Q: What does rVV10 give for NaO$_{4}$V$_{2}$ (C2/c)?
A: The spin moment of V is 1.05 μB.

Task: estimate the revTPSS result for lacunar spinel GaSe$_{8}$V$_{4}$ (F$\bar{4}$3m).
Answer: spin moment of V 1.17 μB

Q: What does PBE+D3 give for MoPt2-type Pt$_{2}$V (Immm)?
A: The spin moment of V is 0.00 μB.

Task: estimate the LDA result for Co$_{3}$V (P6$_{3}$/mmc).
Answer: spin moment of V 0.00 μB and spin moment of Co 0.00 μB

Task: estimate the r²SCAN result for tetragonal pentavanadium trisilicide.
Answer: spin moment of V 0.00 μB

Task: estimate the GGA-PBE result for O3-LiO$_{2}$V.
Answer: spin moment of V 1.23 μB

Task: estimate the vdW-DF-cx result for Heusler Ni2VSn (Fm-3m).
Answer: spin moment of V 0.95 μB

Task: estimate the SCAN result for lacunar spinel GaS$_{8}$V$_{4}$ (F$\bar{4}$3m).
Answer: spin moment of V 1.15 μB
Experiment gives GaS8V4 (R3m) an ordered moment of 0.3 μB (for V, the larger of two sites' moments, at 1.5 K, by neutron diffraction, on a powder).

Task: estimate the HSE06+D3 result for alpha-VIr (Cmmm).
Answer: spin moment of V 0.00 μB

Q: What does revPBE+D3 give for Magnéli phase tetravanadium heptoxide?
A: The spin moment of V is 1.25 μB.

Q: What does r²SCAN-L give for CdI2-type vanadium(II) chloride?
A: The spin moment of V is 2.40 μB.

Task: estimate the HSE06+D3 result for Ge$_{3}$V$_{5}$ (I4/mcm).
Answer: spin moment of V 1.60 μB